crystal, space group, system, measured, theory, remark, result
CsSrBi, P4/nmm, at 1 GPa, -, PBEsol, doubtful, directional harmonic mean hole mass ⟨1/mh*⟩⁻¹ 0.774 m0
V₂Se₃SH₂, Cm, -, -, r2SCAN+D3(BJ), -, directional harmonic mean hole mass ⟨1/mh*⟩⁻¹ 1.750 m0; total energy with respect to the Pm-ordered phase -0.717 meV per atom
Cd₅Zn₂S₆Se, R3m, "-3% uniaxial strain along [0001], other dimensions held", -, PBEsol, -, directional harmonic mean hole mass ⟨1/mh*⟩⁻¹ 0.301 m0; strain energy Es 8.012 meV per atom; tension-positive uniaxial stress -3.324 GPa
MgHg2S3, Cm, Cm order, -, PBEsol, -, directional harmonic mean hole mass ⟨1/mh*⟩⁻¹ 0.181 m0; total energy with respect to the Cc-ordered phase 1.094 meV per atom
C₄H₁₀Se, P1, +0.5% biaxial strain in the (010) plane, -, r2SCAN, -, directional harmonic mean hole mass ⟨1/mh*⟩⁻¹ 3.936 m0
CsInMo2O8, P-3m1, -, -, LAK, doubtful, directional harmonic mean hole mass ⟨1/mh*⟩⁻¹ 3.557 m0
C₂₆H₁₈N₄Ni, Cmc2₁, at 6 GPa, -, r2SCAN, -, directional harmonic mean hole mass ⟨1/mh*⟩⁻¹ 1.622 m0
gallium tantalate, Imm2, -, -, r2SCAN, -, directional harmonic mean hole mass ⟨1/mh*⟩⁻¹ 2.477 m0; total energy with respect to the Cmmm-ordered phase 33.36 meV per atom
NaB₆C, Amm2, +3% biaxial strain in the (001) plane, -, PBEsol, -, directional harmonic mean hole mass ⟨1/mh*⟩⁻¹ 0.606 m0; strain energy Es 18.99 meV per atom; mean biaxial stress (tension positive) 12.19 GPa
Y₂SeO₆, I4̄2m, -2% biaxial strain in the (110) plane, -, AM05, doubtful, directional harmonic mean hole mass ⟨1/mh*⟩⁻¹ 1.862 m0
SrGeF, R3̄m, +4.5% shear strain between [1-100] and [11-20], -, MGGAC, -, directional harmonic mean hole mass ⟨1/mh*⟩⁻¹ 0.951 m0
NaScTe₂, R3̄m, -, -, PBEsol, -, directional harmonic mean hole mass ⟨1/mh*⟩⁻¹ 0.259 m0; GH 20.98 GPa; Young's modulus (Voigt–Reuss–Hill average) 52.50 GPa; elastic stiffness constant C11 72.15 GPa; elastic stiffness constant C12 19.87 GPa
CdHgS2, Pna21, "+1.5% biaxial strain in the (001) plane, other dimensions held", -, r2SCAN+SOC, -, directional harmonic mean hole mass ⟨1/mh*⟩⁻¹ 0.309 m0
chalcopyrite copper gallium sulfide, -, -0.75% uniaxial strain along [100], "unstrained CuGaS2 (I-42d): hole mass = 0.69 m_e (single crystal, Hall-effect analysis)", PBEsol, -, directional harmonic mean hole mass ⟨1/mh*⟩⁻¹ 0.350 m0; strain energy Es 0.224 meV per atom; tension-positive uniaxial stress -0.463 GPa
Na₄MgSi₂Se₆, C2, -3% uniaxial strain along [100], -, HSE06, doubtful, directional harmonic mean hole mass ⟨1/mh*⟩⁻¹ 1.334 m0
C₂H₇N₃O₂, P1̄, at 2 GPa, -, r2SCAN+D3(BJ), doubtful, directional harmonic mean hole mass ⟨1/mh*⟩⁻¹ 2.943 m0
Cs₆TeSO₈F₂, F4̄3m, -3% biaxial strain in the (111) plane, -, r2SCAN, doubtful, directional harmonic mean hole mass ⟨1/mh*⟩⁻¹ 3.416 m0
MgInCoCl₆, P312, -, -, PBEsol, -, directional harmonic mean hole mass ⟨1/mh*⟩⁻¹ 0.345 m0
Sn₂ZrPbO₆, P4mm, at 7.5 GPa, -, HSE06, doubtful, directional harmonic mean hole mass ⟨1/mh*⟩⁻¹ 0.670 m0
Al₆As₅Sb, Pm, -, -, LDA, -, directional harmonic mean hole mass ⟨1/mh*⟩⁻¹ 0.252 m0
Zn₂SnSiO₆, R3, -, -, OFR2, -, directional harmonic mean hole mass ⟨1/mh*⟩⁻¹ 2.366 m0
CH₄N₂Se, P4/nmm, at 1 GPa, -, rev-vdW-DF2, -, directional harmonic mean hole mass ⟨1/mh*⟩⁻¹ 1.579 m0
Nb₂MoO₈, Cmm2, +3% biaxial strain in the (001) plane, -, WC, -, directional harmonic mean hole mass ⟨1/mh*⟩⁻¹ 2.452 m0; strain energy Es 36.50 meV per atom; mean biaxial stress (tension positive) 13.41 GPa
BaLuO6I, P312, -, -, PBEsol, doubtful, directional harmonic mean hole mass ⟨1/mh*⟩⁻¹ 4.774 m0
Zn2MoO4, C2/c, -, -, WC, doubtful: the cell may not be fully relaxed, directional harmonic mean hole mass ⟨1/mh*⟩⁻¹ 0.313 m0
CaHgPH, P63mc, -, -, r2SCAN, -, directional harmonic mean hole mass ⟨1/mh*⟩⁻¹ 0.422 m0
ScInS₃, P2/m, -, -, r2SCAN, -, directional harmonic mean hole mass ⟨1/mh*⟩⁻¹ 1.188 m0
C₃Se₈, P1̄, -, -, r2SCAN+D3(BJ), -, directional harmonic mean hole mass ⟨1/mh*⟩⁻¹ 1.036 m0
Ca2SOCl2, C2, -, -, LDA, doubtful, directional harmonic mean hole mass ⟨1/mh*⟩⁻¹ 1.553 m0
delafossite ScCuO₂, R3̄m, -, -, LDA, doubtful, directional harmonic mean hole mass ⟨1/mh*⟩⁻¹ 0.951 m0
cubic perovskite strontium stannate, -, "+3% biaxial strain in the (111) plane, other dimensions held", -, PBEsol, doubtful, directional harmonic mean hole mass ⟨1/mh*⟩⁻¹ 1.129 m0
BaSrTiS₄, P2₁/m, -, -, MS1, -, directional harmonic mean hole mass ⟨1/mh*⟩⁻¹ 1.189 m0